Calculated properties

Q: What does revTPSS give for antiperovskite Co<sub>3</sub>CuN?
A: The mean atomic volume is 10.1 Å^3/atom.

Task: estimate the r2SCAN result for Ca3MnO4 (R-3m).
Answer: mean atomic volume 12.9 Å^3/atom

Q: What does r²SCAN+U give for orthorhombic YMoO<sub>3</sub> (Pnma, orthorhombic)?
A: The mean atomic volume is 12.4 Å^3/atom.

Task: estimate the r2SCAN result for monoclinic Mg<sub>2</sub>CdZn<sub>2</sub>Se<sub>5</sub> (C2, monoclinic).
Answer: mean atomic volume 25.3 Å^3/atom

Task: estimate the r2SCAN result for Sc3Sb2Se (Immm).
Answer: mean atomic volume 23.8 Å^3/atom

Task: estimate the r2SCAN result for rhombohedral ZrTa<sub>2</sub>C<sub>2</sub> (R-3m, rhombohedral).
Answer: mean atomic volume 13.5 Å^3/atom

Q: What does r2SCAN give for ZrCoH3 (Cmcm)?
A: The mean atomic volume is 8.0 Å^3/atom.

As measured, RuSb (Pnma) has a volume of 18.15 Å³/atom (diffraction).
Q: What does PBEsol give for orthorhombic RuSb (Pnma, orthorhombic)?
A: The mean atomic volume is 18.1 Å^3/atom.

Q: What does HSE06 give for tetragonal RaSrTi<sub>2</sub>O<sub>6</sub> (I4mm, tetragonal)?
A: The mean atomic volume is 12.9 Å^3/atom.

Task: estimate the r²SCAN+rVV10 result for GaSb3Se6 (P21/m).
Answer: mean atomic volume 27.4 Å^3/atom

Task: estimate the r2SCAN result for Ba8Nb7O24 (P-3m1).
Answer: mean atomic volume 14.2 Å^3/atom

Q: What does r²SCAN+rVV10 give for Sc2Ti2O7 (C2/m)?
A: The mean atomic volume is 13.0 Å^3/atom.

Q: What does r2SCAN give for wurtzite BeTe?
A: The mean atomic volume is 22.6 Å^3/atom.

Q: What does r2SCAN give for tetragonal NaSr<sub>4</sub>Ge<sub>3</sub> (I4/mcm, tetragonal)?
A: The mean atomic volume is 32.0 Å^3/atom.

Task: estimate the r2SCAN result for orthorhombic LaCu<sub>2</sub>Ga<sub>5</sub> (Immm, orthorhombic).
Answer: mean atomic volume 17.5 Å^3/atom

Q: What does r2SCAN give for cubic Ra<sub>3</sub>WO<sub>6</sub> (Fm-3m, cubic)?
A: The mean atomic volume is 18.4 Å^3/atom.